At the HSE06 level, ZrHgLa2O6 (Pnnm) shows a computed band-gap energy of 4.05 eV.
Experimentally, Cu2CdGeS4 (orthorhombic wurtzite-like, Pmn21) has a band gap of 2.05 eV (quoted from earlier experiment). According to r2SCAN, Cu2CdGeS4 (copper cadmium germanium sulfide) (Cmc21) has a computed band-gap energy of 0.60 eV.
According to HSE06, Cu4SiAs3P5 (P-1) has a computed band-gap energy of 1.59 eV.
At the HSE06 level, NiVB (Pnma) shows a computed band-gap energy of 0.00 eV.
At the HSE06 level, LaCm3O6 (P3m1) shows a computed band-gap energy of 4.51 eV.
At the DD-r²SCANH with spin-orbit coupling level, UKOF5 (I4mm) shows a computed band-gap energy of 9.09 eV.
According to HSE06, Ru2RbO5F (I41md) has a computed band-gap energy of 1.48 eV.
According to r2SCAN, Sc3Na3C2Cl4 (P-3m1) has a computed band-gap energy of 1.09 eV.
According to r2SCAN, NiCu2LiS4 (I-42m) has a computed band-gap energy of 0.00 eV.
According to r²SCAN+U, HfCoF6 (P-1) has a computed band-gap energy of 4.05 eV.
According to r²SCAN+U, VCoF8 (P21) has a computed band-gap energy of 2.55 eV.
According to HSE06, Bi3O4Br (P4/mmm) has a computed band-gap energy of 1.96 eV.
At the r²SCANh level, Na4FeO4 (sodium ferrate(IV)) (C2/c) shows a computed band-gap energy of 1.55 eV.
Experimentally, Al2Fe3Si3 (P-1) has a band gap of 0.18 eV (polycrystal, Arrhenius plot of resistivity). At the HSE06 level, Al2Fe3Si3 (P-1) shows a computed band-gap energy of 1.00 eV.
At the HSE06 level, Cs2PtAs2 (P21/c) shows a computed band-gap energy of 0.58 eV.
According to rev-vdW-DF2, RbC8I (Imm2) has a computed band-gap energy of 0.00 eV.
At the r2SCAN level, Hf2S (P63/mmc) shows a computed band-gap energy of 0.00 eV.
At the DD-r²SCANH level, TiSiP2N6 (C2/c) shows a computed band-gap energy of 2.69 eV.
According to HSE06, GaBiO3 (R3c) has a computed band-gap energy of 4.29 eV.
At the HSE06 level, CdClF (P213) shows a computed band-gap energy of 4.46 eV.
At the r²SCANh level, YPb2F7 (C2/c) shows a computed band-gap energy of 5.78 eV.
According to r2SCAN, TaUN3 (Cmcm) has a computed band-gap energy of 0.16 eV.
At the r2SCAN level, GaMnTi (P-62m) shows a computed band-gap energy of 0.00 eV.
Measurements on Cs3Bi2Br9 (P-3m1) find an optical gap of 2.46 eV (layered vacancy-ordered perovskite, powder, UV-vis reflectance). At the HSE06 level, Cs3Bi2Br9 (cesium bismuth bromide) (P-3m1) shows a computed band-gap energy of 3.23 eV.